Computed values

Task: estimate the r2SCAN meta-GGA result for NaCaN (P4/mmm).
Answer: net moment 0.00 μB/atom

Task: estimate the r²SCAN+U result for CsCoF4 (P4/mmm).
Answer: volume 16.4 Å³/atom
Experimentally, CsCoF4 (I-4c2) has a volume of 16.69 Å³/atom (diffraction).

Q: What does GGA-PBE give for KCoF3 (P4/mmm)?
A: The energy of formation is -2.17 eV/atom.

Q: What does r²SCAN+U+rVV10 give for CoCl2·2H2O (C2/m)?
A: The energy of formation is -1.09 eV/atom.
Experimentally, it has a formation enthalpy of -220.6 kcal/mol for CoCl2(H2O)2 (298.15 K).

Task: estimate the r2SCAN meta-GGA result for B3 MgS.
Answer: calculated least direct gap 4.14 eV

Task: estimate the PBEsol+DMFT at 600 K with a fixed double counting result for Co7Al (Im-3m) (double counting: fixed, kelvin: 600).
Answer: magnetic ions' share of the states at the poorer edge of the gap by DMFT, taken as 0 if there is no gap or a wide band sets it 0.0 %

Task: estimate the r²SCANh result for SrMg2N2 (P-3m1).
Answer: volume 14.2 Å³/atom

Q: What does r2SCAN meta-GGA give for Cr2SiO5 (I41/amd)?
A: The net moment is 0.00 μB/atom.